[PET-MAD-S 1.6 (machine-learned potential)] ferroelectric LiNbO₃ (#161): volume = 11 Å³ per atom [observed: volume 10.55 Å³/atom (diffraction)]
[PBEsol] NiPt3Te4 (Fmmm), +3% biaxial strain in the (001) plane: volume = 26 Å³ per atom
[PET-OMat-S (machine-learned potential)] Cu₄NiSi₂S₇ (#5), at 6 gigapascals: volume = 16 Å³ per atom [observed: Cu4NiSi2S7 (C2) at ambient pressure: volume 17.69 Å³/atom (diffraction)]
[MACE-MPA-0 (machine-learned potential)] Y5OSe4 (I4/m): volume = 22 Å³ per atom
[PET-MAD-S 1.6+D3(BJ) (machine-learned potential)] Rn (#229), at 1.5 gigapascals: volume = 55 Å³ per atom
[HSE06+D3] C₄H₆O₂S₂ (#2), at 3 gigapascals: volume = 9 Å³ per atom [observed: C4H6O2S2 (P-1) at ambient pressure: volume 10.92 Å³/atom (153 K, diffraction)]
[r2SCAN+D3(BJ)] AuHSe (#2): volume = 20 Å³ per atom
[rev-vdW-DF2] HfPtS3Te (P3m1): volume = 23 Å³ per atom